Within PW91, Zn2AgCo (space group P4/mmm, no. 123) (biaxially strained by +1% in the (001) plane) is found to have a volume of 13.8 Å³/atom. Within PBE, TiNaNCl (space group R3m, no. 160) (remark: doubtful) is found to have a density of states within about 0.2 eV of the Fermi level of 0.290 states/eV per atom and a spin polarisation near the Fermi level of 57.77 %. Within PBEsol, 2H-CuInO2 (space group P63/mmc) (-2% biaxial strain in the (0001) plane) is found to have a lowest optical phonon at the zone centre (negative if imaginary) of 36.57 cm⁻¹. ZnCdEuP2 (space group P3m1, no. 156) (biaxially strained by +3% in the (11-20) plane) was studied in r²SCAN (remark: doubtful), where its density of states within about 0.2 eV of the Fermi level equals 0.196 states/eV per atom and its spin polarisation near the Fermi level equals 92.23 %. Within PBE+U, Rb2Sb2Fe2O7 (space group P-3m1, no. 164) is found to have a lattice constant a of 5.972 Å and a lattice constant c of 8.706 Å. Within vdW-DF-C09, WC (space group R3m, no. 160) (biaxially strained by -1.2% in the (0001) plane) is found to have a density of states within about 0.2 eV of the Fermi level of 0.396 states/eV per atom, a mean Fermi velocity of 4.568 10⁵ m/s, an energy relative to the unstrained cell of 6.468 meV/atom and a mean in-plane stress, positive in tension of -8.728 GPa. NbPO5 (space group P4/nmm) (-1% biaxial strain in the (001) plane) was studied in HSE06@PBE, where its calculated smallest direct gap equals 5.734 eV. Mn2PI (space group P-6m2, no. 187) was studied in PBE (remark: not the ground state), where its density equals 5.550 g/cm³, its mean distance to the nearest neighbour equals 2.614 Å, its lattice constant a equals 3.705 Å, its lattice constant c equals 6.739 Å and its mean distance from the Mn site to its 4 nearest neighbours equals 2.497 Å. Al3CoWTi (space group Amm2, no. 38) was studied in PBE, where its net magnetic moment equals 0.07 μB/atom. In experiments on unstrained AgAsS2 (R-3), the volume is 21.44 Å³/atom (diffraction). Within PBEsol, trechmannite (AgAsS2) (biaxially strained by -1% in the (0001) plane) is found to have a volume of 20.5 Å³/atom. Within PBE, GdGaO3 (space group C2/m) is found to have a formation energy of -2.53 eV/atom. Cs2AuInBr6 (space group Fm-3m) was studied in rev-vdW-DF2, where its volume equals 33.9 Å³/atom. PtCo5Fe4 (space group Cmmm, no. 65) (under uniaxial strain of -1% in the [001] direction) was studied in LDA, where its net magnetic moment equals 1.91 μB/atom. As measured, Sn (diamond cubic (alpha-Sn), Fd-3m) has a highest zone-centre phonon of 198 cm⁻¹ (film, 300 K, Raman spectroscopy). Within PBE+SOC, alpha-Sn (remark: without LO-TO splitting) is found to have a highest zone-center phonon frequency of 181 cm-1. Within r²SCAN, Ti3AlN (space group Pm-3m) (+3% uniaxial strain along [110]) is found to have a volume of 14.0 Å³/atom. TaNbN2 (space group Pmm2) was studied in PET-OMat-S (machine-learned potential), where its bulk modulus equals 331 GPa.